Simulation summary

Calculations on NaCl-type GaTe with LDA yield a volume per atom of 23.6 Å3/atom. Measurements on GaTe (C2/m) find a volume of 29.94 Å³/atom (diffraction).
With r²SCAN, we obtain for VCu₃ in No. 221 a volume per atom of 12.6 Å3/atom.
With PET-OMAD-S (machine-learned potential), we obtain for Cd₄SSe₂Te in No. 115 (2 GPa) a volume per atom of 27.6 Å3/atom.
With AM05, we obtain for SrNi₂Ge₂ in No. 139 a volume per atom of 17.3 Å3/atom.
With PBEsol, we obtain for RbMgSb in No. 129 (1.5 GPa) a volume per atom of 31.3 Å3/atom.
Calculations on MoP₂ in No. 36 with HSE06 yield a volume per atom of 14.4 Å3/atom.
With r²SCAN, we obtain for chalcopyrite MgSiP2 in I-42d a volume per atom of 20.8 Å3/atom. Measurements on it find a volume of 20.65 Å³/atom (diffraction).
With PET-OMat-S (machine-learned potential), we obtain for GaAl₆As₇ in No. 119 a volume per atom of 23.6 Å3/atom.
Calculations on Al₄InNPAs₃ in No. 8 with HSE06 yield a volume per atom of 20.4 Å3/atom.
Calculations on MgGaInSe₂Te₂ in No. 5 with vdW-DF yield a volume per atom of 33.5 Å3/atom.
Calculations on α-LiFeO2-type LiInO₂ with BLYP yield a volume per atom of 12.1 Å3/atom.
Calculations on BaCaAuSb in F-43m with PBEsol yield a volume per atom of 29.6 Å3/atom.
Calculations on ordered CdSe₀.₅Te₀.₅ in No. 156 with vdW-DF3-opt2 yield a volume per atom of 32.1 Å3/atom.
Calculations on Na₂CdZrO₄ in No. 82 with PBEsol yield a volume per atom of 16.0 Å3/atom.
Calculations on Sn₅Ge₄Si₃ in No. 8 with HSEsol yield a volume per atom of 26.2 Å3/atom.
With PBEsol, we obtain for AlCoRhNi in No. 47 a volume per atom of 11.9 Å3/atom.
With HSE06, we obtain for Sr₃FeCu₂O₆ in No. 12 a volume per atom of 13.4 Å3/atom.
With PBEsol, we obtain for Nb₂Mo₂CN₂ in No. 44 a volume per atom of 11.3 Å3/atom.
With r²SCAN, we obtain for CdHg₄Zn₃Te₈ in No. 160 a volume per atom of 32.8 Å3/atom.
With HISS, we obtain for ordered Sn₀.₇Si₀.₃ in No. 160 a volume per atom of 29.6 Å3/atom.
Calculations on CdBiO₂I in No. 107 with AM05 yield a volume per atom of 20.6 Å3/atom.
With r²SCAN, we obtain for CuRhS2 in P-3m1 a volume per atom of 15.1 Å3/atom.
With TM, we obtain for BaRhNiGa₂ in No. 119 a volume per atom of 19.7 Å3/atom.
Calculations on Ta2CoRu5 in I4/mmm with HSE06 yield a volume per atom of 13.9 Å3/atom.